Computed values

| crystal | symmetry | case | functional | remark | theoretical band gap [eV] | expt. |
|---|---|---|---|---|---|---|
| Ga3Al2P2Sb3 | R3m | - | HISS | - | 1.27 | - |
| Na2CaHfTe4 | P2/m, #10 | at 4 GPa | hybrid DFT (HSE06) | - | 0.66 | - |
| Mo4Cr | I4/m, #87 | - | DFT (LDA) | - | 0.00 | - |
| YScO3 (yttrium scandate) | Imma, #74 | - | WC | - | 3.55 | YScO3 (phase not stated): band gap = 5.8 eV (film, co-sputtered on Ge) |
| In2CF2 | P-3m1 | - | revTPSS | - | 0.00 | - |
| ordered In0.5Al0.5O | Cm, #8 | - | hybrid DFT (HSE06) | - | 0.92 | - |
| SnGeSeTe | P2_1/m, #11 | +1% uniaxial strain along [010] | hybrid DFT (HSE06) | doubtful: the step to a band edge, which was taken from another method's bands, may not hold here | 0.80 | - |
| NbAl3 | Pm-3m | - | HISS+SOC | - | 0.00 | NbAl3 (tI8 (Al3Ti type), I4/mmm): band gap = 0 eV (a metal, no gap) |
| ordered Nb3Al0.5Ga0.5 | Pm-3, #200 | - | BLYP | - | 0.00 | - |
| beta-copper mercury iodide | I-42m, #121 | -3% uniaxial strain along [001] | DFT (r2SCAN) | - | 0.91 | Cu2HgI4 (I-42m): band gap = 1.96 eV (film, optical measurement) |
| NiAs-type barium oxide | - | - | GW (G0W0@r2SCAN) | - | 3.67 | BaO (Fm-3m): band gap = 4.2 eV (single crystal) |
| Ba2TiSnS6 | R-3 | - | DFT (PBEsol) | - | 0.45 | - |
| HfIn2Zn | I-4m2, #119 | - | hybrid DFT (HSE06) | - | 0.00 | - |
| PbCdSe2 | R3m, #160 | - | rVV10 | - | 0.89 | - |
| LaInO3 (lanthanum indate) | R-3c, #167 | - | hybrid DFT (HSE06) | - | 4.45 | - |
| GaNbO4 (gallium niobate) | C2/m, #12 | -0.75% biaxial strain in the (001) plane | hybrid DFT (HSE06) | - | 5.14 | - |
| Fe2RuAl3 | P4/mmm, #123 | - | rev-vdW-DF2 | - | 0.00 | - |
| GaB3N2Sb2 | Imm2, #44 | - | PBEsol+D3(BJ) | - | 0.00 | - |
| Ag2ZnSiO4 | Pc, #7 | +1% uniaxial strain along [001], other dimensions held | r2SCAN+D3(BJ)-ATM | - | 1.05 | - |
| Gd3RbK2S6 | C2/m | - | hybrid DFT (HSE06) | doubtful: the k-points may have missed a band edge, or a crossing of bands | 3.25 | - |
| PdPt7Si4 | I-42m | - | HSE12 | - | 0.00 | - |
| WVC | P-3m1, #164 | - | DFT (PBEsol) | - | 0.00 | - |
| YNbSe4 | I4_1/a, #88 | - | DFT (r2SCAN) | - | 0.70 | - |
| AlPO4 (aluminium phosphate) | P2_1, #4 | +2.4% biaxial strain in the (001) plane, other dimensions held | DFT (r2SCAN) | - | 6.17 | unstrained AlPO4 (phase not stated): optical gap = 8.1 eV |
| scheelite-type BaMoO4 | I41/a | +1.5% biaxial strain in the (001) plane, other dimensions held | TPSSh | - | 5.09 | unstrained BaMoO4 (I41/a): band gap = 4.43 eV (Urbach fit of absorption edge) |
| hafnium lead carbide MAX phase | - | - | hybrid DFT (HSE06) | - | 0.00 | - |
| HfAlC2 | P4/mmm | +2.4% uniaxial strain along [001] | HISS | - | 0.00 | - |
| Cd6SeSTe4 | C2 | on the lattice of Hg6SeSTe4 | rVV10 | - | 0.00 | - |
| TaFeCoPb | F-43m, #216 | - | DFT (PBEsol) | - | 0.00 | - |
| α-germanium selenide | Pnma, #62 | +0.5% uniaxial strain along [010] | DFT (PBEsol) | - | 0.79 | unstrained GeSe (orthorhombic, Pnma): band gap = 1.16 eV |
| Sc2NiPtSb2 | P-4m2, #115 | - | r2SCAN50 | - | 1.74 | - |
| Ga8PAs5Sb2 | R3m, #160 | - | HSE12+SOC | - | 0.38 | - |